First-principles data

| Formula | Space group | System | Functional | Remark | Result | measured |
|---|---|---|---|---|---|---|
| Hg3MgS2O2 | P3m1 | - | MACE-MPA-0 (machine-learned potential) | - | bulk modulus 57 GPa | - |
| WMoSe2Te2 | P3m1 | neutral Te vacancy (site 3 of 4), 36-atom cell, from the pure elements | PET-OMat-S (machine-learned potential) | doubtful: it includes the strain energy of another functional's geometry | formation energy 2.08 eV | - |
| TiIrSi2 | Pmc21 | (110) surface, 8.9 Å film | DFT-PBEsol | - | mean distance to the nearest neighbour 2.396 Å; distance between the film's outermost nuclei 7.404 Å; shortest distance between two atoms 2.339 Å | - |
| Te5Se | C2 | - | rVV10 | - | formation energy 0.00 eV per atom | - |
| ordered Ge1.5Si1.5N4 | Imm2 | N_i (q = 0) defect, supercell size: 28 atoms | BLYP+D3 | doubtful | net spin moment of the cell 0.500 μB; largest spin moment on one atom 0.282 μB | - |
| CdSnO3 | - | (0001) film, about 15 Å thick (on the ordered crystal's own axes), with Sr for the outermost Cd | DFT (LDA) | - | electron affinity 1.77 eV | - |
| Ag | - | - | DFT-PBEsol | doubtful | density of states within about 0.4 eV of the Fermi level 0.265 states/eV per atom | - |
| PtNiSi2 | P4mm | (110) surface, 6.9 Å film | DFT-PBEsol | doubtful | work function 4.99 eV | - |
| InMg3Ag8La4 | Pm-3m | - | DFT (r2SCAN) | - | formation energy -0.29 eV per atom | - |
| ordered Mg0.5Zn0.5O | P3m1 | V_Zn (q = 0) defect, supercell size: 36 atoms | DFT-PBEsol | - | mean outward shift of the defect site's first shell of neighbours 0.238 Å; largest shift of a host atom 0.320 Å | - |
| Co3IrRu(110) surface | I4mm | 7.4 Å slab | DFT-PBE | doubtful: it includes the strain energy of another functional's geometry | surface energy 2.85 J/m² | - |
| ordered ZnS0.4Te0.6 | R3m | - | DFT-PBEsol | without LO-TO splitting | highest zone-center phonon frequency 320 cm⁻¹ | - |
| tetragonal GaAgS2 | - | - | DFT-PBEsol | - | volume 21.0 Å³ per atom | volume = 21.30 Å³/atom (diffraction) |
| CaMgH4 | P21/m | (100) surface, 17.3 Å film | SCAN | - | calculated smallest direct gap 3.320 eV | - |
| Ti2CN | R-3m | - | DFT-PBE | - | lattice constant a 3.030 Å; lattice constant c 14.91 Å | - |
| ZnNa6S4 | P63mc | - | DFT-PBEsol | - | calculated band gap 2.12 eV | band gap = 3.47 eV (diffuse reflectance) |
| AlB3N2P2 | Cm | (010) surface, 7.6 Å film | DFT (r2SCAN) | - | surface energy 0.64 J/m² | - |
| Nb2CAl | R-3m | P_C defect, site fraction 1/7 | DFT-PBE | - | density of states within about 0.4 eV of the Fermi level 0.592 states/eV per atom | - |
| C54 TiSi2(100) surface | Fddd | 6.0 Å slab | DFT (LDA) | - | work function 4.15 eV | TiSi2 (Fddd): work function = 3.95 eV |
| B4SbP3 | P-43m | - | PBE+D3(BJ) | - | volume 12.8 Å³ per atom | - |
| SnGe15 | Cm | B substituting for Ge (site 9 of 15), 1 in 30 | DFT (r2SCAN) | - | density of states within about 0.4 eV of the Fermi level 0.089 states/eV per atom | - |
| theta-Al2O3 | - | Zr_Al defect (4-fold site), site fraction 1/12 | DFT-PBEsol | - | net spin moment of the cell 1 μB; largest spin moment on one atom 0.257 μB | - |
| TiC2O6 | C222 | - | DFT-PBEsol | - | formation energy -1.58 eV per atom | - |
| PdSb2(001) surface | C2/c | 9.0 Å slab | DFT (LDA) | - | work function 4.73 eV | - |
| corundum V2O3 | R-3c | (0001) surface, 9.5 Å film | DFT-PBEsol | - | density of states within about 0.2 eV of the Fermi level 0.608 states/eV per atom; spin polarisation near the Fermi level 29.61 % | - |
| Nb | Im-3m | (110) surface, 13.8 Å film | DFT-PBE | doubtful: it includes the strain energy of another functional's geometry | surface energy 2.06 J/m² | Nb (Im-3m): mean surface energy = 2.1 J/m² (high temperature, near melting point) |
| SnPtS2Se2 | P2/m | sheet, 2 layers | DFT (LDA) | - | ionization potential 6.06 eV | - |
| NiRu | - | (101) thin film, t_film ≈ 8 Å, surface ∥ parent {111}_cubic, outermost Ni → Al | DFT (LDA) | - | density of states within about 0.2 eV of the Fermi level 1.224 states/eV per atom | - |
| Ca2N(11-20) surface | R-3m | 5.3 Å slab | r2SCAN+rVV10 | - | work function 2.44 eV | Ca2N (R-3m): work function = 2.6 eV (photoemission) |
| Ta2Si(101) surface | I4/mcm | 9.8 Å slab | PW91 | - | density of states within about 0.2 eV of the Fermi level 0.853 states/eV per atom | - |
| SnBa2O4(001) surface | I4/mmm | 13.4 Å slab | DFT-PBE | - | calculated smallest direct gap 2.328 eV | - |
| ordered Ge0.2Si0.8 | C2/m | Ge_i (q = 0) defect, supercell size: 30 atoms | DFT-PBE | doubtful | calculated widest gap near the Fermi level 0.296 eV | Ge0.2Si0.8 (alloy, amorphous): optical gap = 1.62 eV (film, hydrogenated (a-Si1-xGex:H), glow discharge) |